| Compound | Method | Volume [Å³ per atom] | experiment |
|---|---|---|---|
| double perovskite Cs2NaFeCl6 | rVV10 | 27 | volume 27.64 Å³/atom (300 K, diffraction) |